Calculated properties

1. rhombohedral barium titanate, under an applied pressure of 3 GPa: rigid-ion Morse (force field) (remark: doubtful) cell volume per atom 12.6 Å3/atom [measured: BaTiO3 (R3m) at ambient pressure: volume 12.84 Å³/atom (diffraction)]
2. AuGaZr2O6 (Pmm2): DFT-PBEsol calculated direct band gap 0.591 eV
3. Ta (Im-3m): DFT (r2SCAN) density of states within about 0.2 eV of the Fermi energy 1.267 states/eV per atom, ⟨vF⟩ 6.118 10⁵ m/s, Hill shear modulus 63.69 GPa, VRH Young's modulus 172.8 GPa, elastic tensor component C11 268.7 GPa, elastic tensor component C12 166.2 GPa [measured: shear modulus 68.9 GPa, Young's modulus 189 GPa (bcc), C11 261 GPa (bcc, single crystal, 300 K, adiabatic), C12 160.8 GPa (single crystal, 300 K)]
4. ZnSnO3 (R32): rigid-ion Morse (force field) elastic tensor component C44 74.65 GPa, Poisson's ratio (Voigt–Reuss–Hill average) 0.296, polycrystalline longitudinal elastic wave velocity vl 6.144 km s⁻¹, polycrystalline shear wave velocity 3.308 km s⁻¹, θD from elastic constants 492.3 K
5. CaLa2HfO6 (P21/c): DFT-PBEsol cell volume per atom 14.2 Å3/atom
6. OsIrSe4 (P2/m), under an applied pressure of 1 GPa: rVV10 density of states within about 0.2 eV of the Fermi energy 0.978 states/eV per atom
7. InB7N8 (Imm2): optB88-vdW density of states within about 0.4 eV of the Fermi energy 0.040 states/eV per atom
8. Al3GaO6 (Cm), -4.5% biaxial strain in the (010) plane: HSE06@PBE calculated direct band gap 6.289 eV [measured: Al3GaO6 (alloy, R-3c): band gap 7.88 eV (film, XPS energy-loss onset)]
9. Ga2AlN3 (P3m1), under biaxial strain of +1.5% in the (0001) plane: MACE-MPA-0+D3(BJ) (machine-learned potential) elastic strain energy 6.297 meV per atom, average in-plane stress (σxx + σyy)/2 (tensile > 0) 5.927 GPa
10. ordered Ge0.2Si0.8C (P3m1): PET-OMat-S (machine-learned potential) elastic tensor component C44 148.7 GPa, Poisson's ratio (Voigt–Reuss–Hill average) 0.162, Vickers hardness HV from an empirical formula 26.33 GPa, polycrystalline longitudinal elastic wave velocity vl 10.72 km s⁻¹, polycrystalline shear wave velocity 6.808 km s⁻¹, θD from elastic constants 1008 K
11. La2TaSbO8 (Cm), -1% biaxial strain in the (010) plane: PET-OMAD-S+D3(BJ) (machine-learned potential) elastic strain energy 1.596 meV per atom, average in-plane stress (σxx + σyy)/2 (tensile > 0) -1.762 GPa
12. ordered Mg0.5Cd0.5S (R-3m): DFT (LDA) (remark: doubtful) orientationally averaged effective hole mass (harmonic average) 0.725 m₀
13. NaCuO (I4/mmm), uniaxial strain ε = -3% along [100]: DFT-PBE elastic strain energy 3.008 meV per atom, uniaxial stress (+ tensile, − compressive) -1.973 GPa
14. MnFePtNi5 (P4/mmm): DFT-PBEsol density of states within about 0.2 eV of the Fermi energy 0.689 states/eV per atom, electron spin polarization in an energy window around EF -37.23 %, largest local magnetic moment (spin contribution) 3.292 Bohr magnetons
15. CaB2SnO6 (R-3), at 12 GPa: HSE06@PBE calculated energy band gap 6.48 eV
16. SnSi4Ge5 (I-4m2), -1% uniaxial strain along [001]: DFT (r2SCAN) calculated energy band gap 0.37 eV
17. CaMg2As2 (P-3m1): DFT (LDA) calculated direct band gap 1.498 eV
18. Ga3PAsBi (Imm2): DFT-PBEsol formation enthalpy -0.15 eV/atom
19. InAlO3 (P63/mmc): DFT-PBE orientationally averaged effective hole mass (harmonic average) 1.479 m₀
20. Ti3Al (Fm-3m): DFT-PBE density of states within about 0.2 eV of the Fermi energy 1.187 states/eV per atom, ⟨vF⟩ 2.153 10⁵ m/s, electron spin polarization in an energy window around EF -14.86 %, largest local magnetic moment (spin contribution) 0.829 Bohr magnetons
21. VNbO4 (P-4m2), cell parameters taken from LuNbO4: DFT-PBEsol (remark: doubtful) largest local magnetic moment (spin contribution) 1.398 Bohr magnetons
22. SiO2 (P6322), at 2 GPa: DFT-PBE calculated energy band gap 5.53 eV [measured: SiO2 (amorphous, fused silica) at ambient pressure: band gap 9.0 eV (298 K)]
23. LaSi2TaO8 (I-4m2): DFT-PBE (remark: doubtful) effective mass of electrons 2.34 m₀
24. LiFeSb (P4/nmm): SevenNet-0 (machine-learned potential) elastic tensor component C44 12.89 GPa, Poisson's ratio (Voigt–Reuss–Hill average) 0.343, polycrystalline longitudinal elastic wave velocity vl 3.968 km s⁻¹, polycrystalline shear wave velocity 1.940 km s⁻¹, θD from elastic constants 253.9 K
25. AuAlS2 (R3m): LAK density of states within about 0.2 eV of the Fermi energy 0.126 states/eV per atom
26. CaIr2As2 (I4/mmm): DFT (r2SCAN) crystal density 9.973 g cm⁻³, average nearest-neighbor distance 2.616 angstrom, unit-cell edge length a 4.040 angstrom, c 11.72 angstrom, average distance from the Ir site to its 4 nearest neighbors 2.461 angstrom
27. Y4Sb2Se3 (P-43m), on the lattice of Y4Sb2Te3: hybrid DFT (HSE06) calculated energy band gap 0.94 eV
28. VNi15Al4 (P4/mmm): DFT-PBE largest local magnetic moment (spin contribution) 0.270 Bohr magnetons
29. ordered Ge0.5Si0.5O2 (P-3m1), under an applied pressure of 2 GPa: DFT-PBE unit-cell edge length a 5.447 angstrom, crystal density 2.360 g cm⁻³
30. TaOTe (Pmn21): DFT-PBE density of states within about 0.2 eV of the Fermi energy 0.608 states/eV per atom
31. ZrN (Fm-3m), at 9 GPa: PET-OMAD-S (machine-learned potential) Hill shear modulus 147.2 GPa, VRH Young's modulus 375.7 GPa, elastic tensor component C11 619.4 GPa, elastic tensor component C12 110.9 GPa, elastic tensor component C44 100.3 GPa, Poisson's ratio (Voigt–Reuss–Hill average) 0.277 [measured: ZrN (Fm-3m) at ambient pressure: shear modulus 160 GPa, C11 471 GPa (295 K, neutron scattering), C12 88 GPa (295 K, neutron scattering), Poisson's ratio 0.25; ZrN (fcc, Fm-3m) at ambient pressure: Young's modulus 510 GPa; ZrN (rock salt, Fm-3m) at ambient pressure: C44 138 GPa]
32. ordered W0.5Mo0.5O3 (P4/mmm), under an applied pressure of 7.5 GPa: PET-MAD-S 1.6 (machine-learned potential) cell volume per atom 13.2 Å3/atom